When B20 CoSi (P213) is calculated with PBEsol, the bulk modulus is 242 GPa. In experiments on it, the bulk modulus is 207 GPa.
When Sr2AsI (R-3m, No. 166) is calculated with PBEsol, the volume is 34.6 Å³/atom.
We ran PET-OMAD-S (machine-learned potential) on Sc3Te (Cmcm, No. 63) and found that its bulk modulus is 65 GPa.
When Sc4PtAg3 (P4/mmm) is calculated with PBEsol, the elastic constant C33 is 124.5 GPa, the elastic constant C44 is 48.34 GPa, the Poisson's ratio (Hill average) is 0.355, the longitudinal speed of sound in a polycrystal is 4.369 km/s, the transverse speed of sound in a polycrystal is 2.070 km/s and the elastic Debye temperature is 260.7 K.
When ordered Zr0.75Ti0.25O2 (P-43m, No. 215) is calculated with PBEsol+DMFT, the largest lasting moment of a d shell in the paramagnet is 0.000 μB and the largest instantaneous moment of a d shell is 1.180 μB.
We ran r2SCAN on AlAg (Cmme, No. 67) and found that its lattice constant a is 6.001 Å, its lattice constant b is 7.956 Å, its lattice constant c is 5.497 Å, its density is 6.825 g/cm³ and its mean distance to the nearest neighbour is 2.731 Å.
We ran HSE06+D3(BJ) on Pt2HfSe6 (P-3m1, No. 164) (under 8 GPa pressure) and found that its volume is 18.8 Å³/atom.
When InAgI4 (I-4, No. 82) (under 3 GPa pressure) is calculated with PET-MAD-S 1.6 (machine-learned potential) (remark: without LO-TO splitting), the highest zone-center phonon frequency is 190 cm-1.
We ran PBEsol on MoTaAs2 (Imm2, No. 44) (-2% isotropic strain within the (100) plane) and found that its phonon-limited resistivity at 300 K is 25.6 μΩ cm.
When magnesium tantalate (C2/m, No. 12) is calculated with HISS+SOC, the volume is 12.2 Å³/atom. Experiment gives MgTa2O6 (P42/mnm) a volume of 11.38 Å³/atom (diffraction).
When W2PtCoP4 (P-3m1, No. 164) is calculated with LDA (VWN), the density of states within about 0.2 eV of the Fermi level is 0.327 states/eV per atom.
When ordered Cs0.5Na0.5GeH3 (Pm, No. 6) is calculated with PBEsol, the elastic Debye temperature is 166.8 K.
We ran optB88-vdW on SnHf3C (Pm-3m, No. 221) and found that its lowest optical phonon at the zone centre (negative if imaginary) is 110.6 cm⁻¹.
When HRhS2 (Pmn21) is calculated with vdW-DF-cx, the mean electron effective mass is 0.30 m_e.
We ran rMS-RPBEl on InSrNaF6 (P312, No. 149) (under 5 GPa pressure) and found that its volume is 15.6 Å³/atom.
When CoFeWSi (F-43m, No. 216) is calculated with PBEsol, the volume is 11.9 Å³/atom.
When Au2NiAg3In2 (C222) is calculated with WC (remark: doubtful: it includes the strain energy of another functional's geometry), the formation energy is -0.08 eV/atom.
When Mn3PtAs (P-4m2) is calculated with HISS, the net magnetic moment is 0.00 μB/atom.
When HfLa2MgO6 (R-3, No. 148) is calculated with r2SCAN, the volume is 13.1 Å³/atom.
When ZnCs2Cl5 (P4/mmm, No. 123) is calculated with HSE03, the computed band gap is 0.00 eV.
We ran r2SCAN+D4 on bismite (bismuth oxide) (+0.8% isotropic strain within the (001) plane) and found that its mean electronic relative permittivity is 5.846 and its long-wavelength refractive index (mean over directions) is 2.418. Measurements on unstrained Bi2O3 (P21/c) find a refractive index of 2.45 (at 589 nm).
When Zr6Si2Al (P-62m, No. 189) is calculated with PBEsol, the bulk modulus is 121 GPa.
When 4H-silver (P63/mmc, No. 194) (+2% isotropic strain within the (0001) plane) is calculated with HSE06, the volume is 18.2 Å³/atom. When unstrained Ag (P63/mmc) is measured, the volume is 18.04 Å³/atom (diffraction).
We ran LDA on PbGe (Imm2, No. 44) and found that its volume is 29.1 Å³/atom.
We ran PBEsol on ordered BiAl0.75Ga0.25O3 (P-1, No. 2) and found that its bulk modulus is 182 GPa.
We ran PBEsol on HSE06 bands + spin-orbit coupling on zinc oxide (R3m, No. 160) and found that its electron mobility at 300 K (mean over directions) is 366.3 cm²/(V s), its electron mobility at 300 K (in the basal plane) is 372.0 cm²/(V s) and its electron mobility at 300 K (along c) is 354.8 cm²/(V s). In the lab, ZnO (hexagonal, P63mc) shows an electron mobility of 150 cm²/(V s) (single crystal, 9.3e+16 carriers per cm³, in the basal plane, Hall mobility, hydrothermal, n-type) and an electron mobility of 96 cm²/(V s) (single crystal, 6.6e+17 carriers per cm³, along c, Hall mobility, hydrothermal, n-type). In the lab, ZnO (wurtzite, P63mc) shows an electron mobility of 200 cm²/(V s) (bulk).
When Al2InN3 (P-3m1, No. 164) is calculated with B3LYP, the computed smallest direct gap is 4.671 eV.
When ZnAu2GeS4 (I-42m, No. 121) (in the unit cell of Ag2ZnGeS4) is calculated with r2SCANh, the computed smallest direct gap is 0.656 eV.
When Sn2HgPb2S5 (R-3m, No. 166) is calculated with HSE06 (remark: doubtful: it includes the strain energy of another functional's geometry), the formation energy is -0.37 eV/atom.
When ordered Ga0.4Al0.6P0.8As0.2 (Imm2, No. 44) (ε_biax = +2.4% in the (010) plane, all other strains zero) is calculated with r2SCAN, the energy relative to the unstrained cell is 15.15 meV/atom and the mean in-plane stress, positive in tension is 4.607 GPa.
We ran PBEsol on ordered Mg0.5Zn0.5In2O4 (F-43m, No. 216) ([111] axis strained uniaxially by -1.5%) and found that its computed band gap is 1.56 eV.
We ran LDA on YHf2N3 (P-3m1) and found that its density of states within about 0.2 eV of the Fermi level is 0.252 states/eV per atom.